## BiAsO₄ (I4₁/amd, No. 141)
r2SCAN results
volume: 14.2 Å³/atom
observed: BiAsO4 (P21/c): volume = 13.35 Å³/atom (diffraction)

## Y₄Sn₂C (I4/mmm, No. 139), (001) facet
PET-MAD, on structures that it relaxed and DFT didn't results
remark: on (001), nearest to Sn and Y
co-adsorption energy of neighbouring N₂ fragments from a machine-learning interatomic potential at its own optimised geometries: -2.10 eV

## (111)-oriented silicon with a mixed monolayer (⅓ H, ⅔ OH) under an applied strain of −1.7%
PBEsol results
grafting energy (ΔE_graft): -0.348 eV per site

## ScAl₃C₃ (P6₃/mmc, No. 194), (0001) facet
r2SCAN results
surface energy γ: 2.58 J m⁻²

## Ba₃PtO (Pnma, No. 62), (121) facet
r²SCAN+rVV10 results
surface energy γ: 0.60 J m⁻²

## TlCa₂BiO₆ (R3, No. 146)
r2SCAN results
volume: 14.4 Å³/atom

## RbIr₂Sb₂ (I4/mmm, No. 139)
r2SCAN results
E_f: -0.37 eV atom⁻¹

## MgRh₃Te₆ (P-31m, No. 162)
r2SCAN results
E_f: -0.54 eV atom⁻¹

## Tl3PS4 (I-43m)
rev-vdW-DF2 results
net magnetization: 0.00 μB per atom

## HgCdO₂ (C2/m, No. 12)
r2SCAN results
r2SCAN electronic dielectric constant: 5.45

## GaN: GaN with 4 H added, structure 3e4d39
PBEsol results
energy relative to the starting structure: -1.06 eV

## (AlN)_7(GaN)_3 stack between GaN and Zr (ε = +0.5%, In in channel layer 4)
LDA results
remark: planes in order from the GaN
n_s: 30.1 10¹²/cm²
mean value of the barrier height: 1.40 eV
minimum nitride-plane buckling: 0.54 Å
electron gas depth: 7.32 Å
subband splitting ΔE: 0.973 eV

## LaPdAs (P6₃/mmc, No. 194)
r²SCAN+rVV10 results
ρ: 8.00 g cm⁻³
formation energy with respect to competing phases: -54 meV atom⁻¹
E_coh per atom: 5.31 eV atom⁻¹
Fermi-level density of states: 0.12 per eV per atom

## Si: silicon with 2 Al and 1 As added, and 1 Si removed, in charge state +2, structure 4e5c76
PBEsol results
energy relative to the starting structure: -1.07 eV

## Mg₂FeH₆ (Fm-3m, No. 225)
r2SCAN results
net magnetization: 0.00 μB per atom

## CuZn3Te4 (Pmn21)
PBE results
net magnetization: 0.00 μB per atom